Computed values

Formula, Space group, System, Theory, Result, measured
wurtzite GaAs, P63mc, +3% biaxial strain in the (11-20) plane, HSE06 hybrid DFT, calculated lowest direct bandgap 0.702 eV; hole effective mass mh* harmonically averaged over directions 0.114 m0; energy difference ΔE with respect to the unstrained lattice 19.43 meV/atom; average in-plane stress (tensile positive) 4.452 GPa, unstrained GaAs (F-43m): band gap = 1.43 eV (bulk); unstrained GaAs (phase not stated): hole mass = 0.082 m_e (4 K)
Na2Li2MgZnTe4, Cm, -, HSE06 hybrid DFT, calculated lowest direct bandgap 2.036 eV; hole effective mass mh* harmonically averaged over directions 0.538 m0, -
rhombohedral Al2Zn3S5Se, R3, -, HSE06 hybrid DFT, calculated lowest direct bandgap 3.445 eV, -
Föppl-structure LiO, -, "+1.5% uniaxial strain along [1-100], other dimensions held", HSE06 hybrid DFT, "calculated lowest direct bandgap 4.633 eV; optical transition energy (median) 12.75 eV; energy difference ΔE with respect to the unstrained lattice 0.739 meV/atom; uniaxial stress (+ tensile, − compressive) 2.537 GPa", "unstrained LiO (P63/mmc): optical gap = 3.0 eV (powder, 295 K, UV/Vis diffuse reflectance)"